Computed values

According to r2SCAN+rVV10, orthorhombic Rh2Si in No. 62 has a width of the energy window where the principal components of Re ε differ in sign of 0.00 eV, a chroma √(a*² + b*²) of 5, a L* colour parameter of 80, a CIELAB a* of 0.00, a CIE 1976 colour parameter b* of 5 and a minimum ħω_p over polarizations of 2.95 eV.
According to r2SCAN meta-GGA, a (3 0 1)-oriented surface of tetragonal Zr3Ru in No. 121 has a γ_surf of 1.81 J m-2.
At the the Boltzmann equation for a metal (r2SCAN, scaled by Ziman's formula, with PBEsol's spin-orbit correction) level, Th2CuC2 in I4/mmm (spin-orbit: if heavy) shows a phonon contribution to the resistivity at 77 K from Ziman's formula with the r2SCAN functional and any spin-orbit coupling (SOC) correction of 3.59 μΩ·cm.
According to r2SCAN meta-GGA, a (10-10)-oriented surface of hexagonal YCdPb in No. 189 has a γ_surf of 0.62 J m-2.
According to r2SCAN meta-GGA, monoclinic BaGaAlO4 in No. 5 has a shear modulus of 39 GPa and a tensile modulus of 100 GPa.
According to r2SCAN meta-GGA, orthorhombic Ca2Pd3 in No. 71 has a formation energy of -0.69 eV atom⁻¹.
When BiMnO3 (C2/c) is measured, the highest zone-centre phonon is 637.4 cm⁻¹ (300 K, Raman scattering). At the harmonic phonons (r2SCAN+U, with PBEsol+U's Born charges) level, orthorhombic BiMnO3 in No. 62 shows a lowest ω_opt(Γ) (r2SCAN+U, < 0 if imaginary) of 59 cm⁻¹, an ω_max(Γ) (r2SCAN+U, no LO-TO splitting) of 540 cm⁻¹, a lowest phonon frequency at cell-doubling wave vectors (r2SCAN+U, negative if imaginary) of 33 cm⁻¹, a largest imaginary phonon frequency (r2SCAN+U, reported as negative, 0 if none) of 0 cm⁻¹, a highest lattice vibrational frequency from r2SCAN with a Hubbard U correction of 596 cm⁻¹ and an average vibrational frequency from r2SCAN with a Hubbard U correction of 283 cm⁻¹.
According to r2SCAN meta-GGA, zinc-blende GeC in No. 216 has a lattice thermal conductivity along the a axis at room temperature from the Boltzmann transport equation with r2SCAN of 286.39 W m-1 K-1, a κ_lat,b (300 K, BTE, r2SCAN) of 286.39 W m-1 K-1, a c-axis phonon thermal conductivity κph at room temperature (Boltzmann transport equation, r²SCAN meta-GGA) of 286.39 W m-1 K-1, a κ-weighted median phonon MFP (r2SCAN, BTE, 300 K) of 435.4 nm, a directionally averaged lattice thermal conductivity κl at room temperature for a monoisotopic composition (Peierls–Boltzmann equation, r2SCAN) of 1167.51 W m-1 K-1 and a four-phonon (4ph) share of scattering among the phonons responsible for heat transport at room temperature from the Peierls–Boltzmann equation in r2SCAN of 2.0 %.